## Mg5CuO6 [#8]
r2SCAN+D3(BJ)-ATM results
largest spin moment on one atom: 0.670 μB

## RuCoPtSi6 [#107]
GGA-PBEsol results
volume: 14.3 Å³ per atom

## Ni3SiC [#63]
GGA-PBE results
lattice constant a: 2.739 Å
lattice constant b: 9.875 Å
lattice constant c: 7.521 Å

## VMoS2 [#164]
GGA-PBE results
calculated band gap: 0.00 eV

## Au2In [#194]
GGA-PBEsol results
density of states within about 0.2 eV of the Fermi level: 0.283 states/eV per atom

## fluorite-type PtGa2 [#225], under biaxial strain of +0.8% in the (001) plane
GGA-PBE results
volume: 18.2 Å³ per atom
experimental value: unstrained PtGa2 (Fm-3m): volume 17.21 Å³/atom (diffraction)

## InGa3Se4 [#156]
PET-MAD-S 1.6+D3(BJ) (machine-learned potential) results
volume: 25.5 Å³ per atom

## B20 manganese monosilicide, under biaxial strain of -0.75% in the (001) plane
GGA-PBEsol results
calculated band gap: 0.00 eV
experimental value: unstrained MnSi (P213): band gap 0 eV (a metal, no gap)

## TaVN2 [#187], under biaxial strain of +1% in the (0001) plane
r²SCAN results
lowest optical phonon at the zone centre (negative if imaginary): 216.6 cm⁻¹

## SnGe2Si2 [#160], at 4 GPa
PET-OMat-S (machine-learned potential) results
volume: 23.3 Å³ per atom

## Cr3Si-type Nb3Pt, at 4 GPa
PET-OMat-S (machine-learned potential) results
volume: 17.2 Å³ per atom
experimental value: Nb3Pt (Pm-3n) at ambient pressure: volume 17.16 Å³/atom (diffraction)

## GeSiO4 [Cmmm], +3% shear strain between [001] and [010]
PBE+D3+SOC results
calculated smallest direct gap: 2.477 eV

## EuZnAlP2 [#10]
SevenNet-l3i5 (machine-learned potential) results
remark: doubtful: it relaxed to a cell whose proportions differ from the given one's by over 8%
shear modulus (Hill average): 23.98 GPa
Young's modulus (Hill average): 63.39 GPa
highest zone-centre vibration of the computed cell: 295.2 cm⁻¹
energy relative to the P21/m order: -2.353 meV/atom

## Al3B3N5P [#187]
LDA results
remark: doubtful: it includes the strain energy of another functional's geometry
energy of formation: -0.55 eV per atom

## In8P7As [R3], -1.2% uniaxial strain along [0001]
PBE+D3 results
energy relative to the unstrained cell: 0.948 meV/atom
uniaxial stress, positive in tension: -1.050 GPa

## SiGe7 [Pmm2], +1.5% shear strain between [100] and [010]
LDA results
energy relative to the unstrained cell: 0.654 meV/atom
shear stress: 0.650 GPa